DFT results

r²SCAN+D3(BJ) run on trigonal YHgO6I (space group P312), in the unit cell of AcHgO6I finished: lowest zone-center optical phonon frequency (negative if imaginary) = 37.35 1/cm, ⟨ε_∞⟩ = 4.101, mean long-wavelength refractive index = 2.025
r2SCAN run on zinc-blende Si0.5Ge0.5, +2.4% [001]/[110] shear strain finished: lowest zone-center optical phonon frequency (negative if imaginary) = 410.6 1/cm, average lattice thermal conductivity at 300 K = 124.5 W m-1 K-1, directionally averaged lattice thermal conductivity at 300 K without isotope scattering = 187.4 W m-1 K-1
r2SCAN run on hexagonal RbY2InS4 (space group P-6m2), ε_biax = +2% in the (11-20) plane, all other strains zero finished: lowest zone-center optical phonon frequency (negative if imaginary) = 27.25 1/cm, ⟨ε_∞⟩ = 5.516, mean long-wavelength refractive index = 2.349
r2SCAN run on monoclinic GeSiCSn (space group Cc), pressure: 2.5 GPa finished: lowest zone-center optical phonon frequency (negative if imaginary) = 101.7 1/cm
MACE-MPA-0 (machine-learned potential) run on Zn2STe (space group R3m) finished: lowest zone-center optical phonon frequency (negative if imaginary) = 31.21 1/cm
PET-OMat-S+D3(BJ) (machine-learned potential) run on monoclinic PbCdBr2I2 (space group C2/m) finished: lowest zone-center optical phonon frequency (negative if imaginary) = 27.64 1/cm
PET-MAD-S 1.6 (machine-learned potential) run on hexagonal SrCuP (space group P6_3/mmc) finished: lowest zone-center optical phonon frequency (negative if imaginary) = 98.66 1/cm
PBEsol run on Ruddlesden–Popper Sr3Ti2O7 (space group I4/mmm), +2.25% [100]/[001] shear strain finished: lowest zone-center optical phonon frequency (negative if imaginary) = 82.76 1/cm, ⟨ε_∞⟩ = 5.438, mean long-wavelength refractive index = 2.332; vs experiment: unstrained Sr3Ti2O7 (I4/mmm): electronic permittivity 4.7 (powder, infrared reflectivity fit)
HSE06 run on CaMnCr4Se8 (space group F-43m) finished: lowest zone-center optical phonon frequency (negative if imaginary) = 83.29 1/cm
r²SCAN+D3(BJ)-ATM run on orthorhombic KNa2ZnH5 (space group Immm), ε_biax = -1.5% in the (001) plane, all other strains zero finished: lowest zone-center optical phonon frequency (negative if imaginary) = 90.79 1/cm, ⟨ε_∞⟩ = 3.848, mean long-wavelength refractive index = 1.962
r2SCAN run on orthorhombic CoSi (cobalt monosilicide) (space group Immm) finished: lowest zone-center optical phonon frequency (negative if imaginary) = 185.3 1/cm
GAM run on Ca3AsBrCl2 (space group P4/mmm), on the lattice of Ca3SbBrCl2 finished: lowest zone-center optical phonon frequency (negative if imaginary) = -93.23 1/cm, ⟨ε_∞⟩ = 4.421, mean long-wavelength refractive index = 2.103, refractive index difference n_e − n_o = -0.058
PBEsol run on Be2SSe (space group I-42d), +0.8% uniaxial strain along [100] finished: lowest zone-center optical phonon frequency (negative if imaginary) = 156.4 1/cm, average lattice thermal conductivity at 300 K = 55.80 W m-1 K-1, lattice contribution to the thermal conductivity normal to the c axis at 300 K = 54.53 W m-1 K-1, c-axis κ_lat at 300 K = 58.34 W m-1 K-1, directionally averaged lattice thermal conductivity at 300 K without isotope scattering = 71.42 W m-1 K-1
PBEsol run on ZnPbGeO4 (space group Pmc21) finished: lowest zone-center optical phonon frequency (negative if imaginary) = 54.00 1/cm
r2SCAN run on trigonal Ca3Mg2Cu2P4 (space group P-3m1) finished: lowest zone-center optical phonon frequency (negative if imaginary) = 76.34 1/cm
BEEF-vdW run on CdI2-type silicon(IV) sulfide, under uniaxial strain of +1% in the [11-20] direction finished: lowest zone-center optical phonon frequency (negative if imaginary) = 223.4 1/cm
rVV10 run on trigonal Sn3Se2Te4 (space group P-3m1), in the unit cell of Zr3Se2Te4 finished: lowest zone-center optical phonon frequency (negative if imaginary) = 19.49 1/cm
HSE06 run on orthorhombic Cs2TiSe3 (space group Cmcm) finished: lowest zone-center optical phonon frequency (negative if imaginary) = 28.64 1/cm
r2SCAN run on hexagonal ScInSe2 (space group P6_3/mmc), (0001) in-plane biaxial strain of -2% finished: lowest zone-center optical phonon frequency (negative if imaginary) = 35.74 1/cm
r2SCAN run on cubic VFeCoGa (space group F-43m), ε_biax = +1.6% in the (001) plane, all other strains zero (remark: doubtful) finished: lowest zone-center optical phonon frequency (negative if imaginary) = 197.8 1/cm
r2SCAN run on monoclinic ordered Ga0.75Al0.25P0.25Sb0.75 (space group Cm), (010) in-plane biaxial strain of +2% finished: lowest zone-center optical phonon frequency (negative if imaginary) = 53.64 1/cm
r2SCAN run on rhombohedral Co2AgSn4 (space group R-3m) finished: lowest zone-center optical phonon frequency (negative if imaginary) = 74.54 1/cm
MACE-MPA-0 (machine-learned potential) run on tetragonal V2RhGa (space group P4/mmm) finished: lowest zone-center optical phonon frequency (negative if imaginary) = 110.3 1/cm
AM05 run on hexagonal NaBeSb (space group P-6m2) finished: lowest zone-center optical phonon frequency (negative if imaginary) = 103.0 1/cm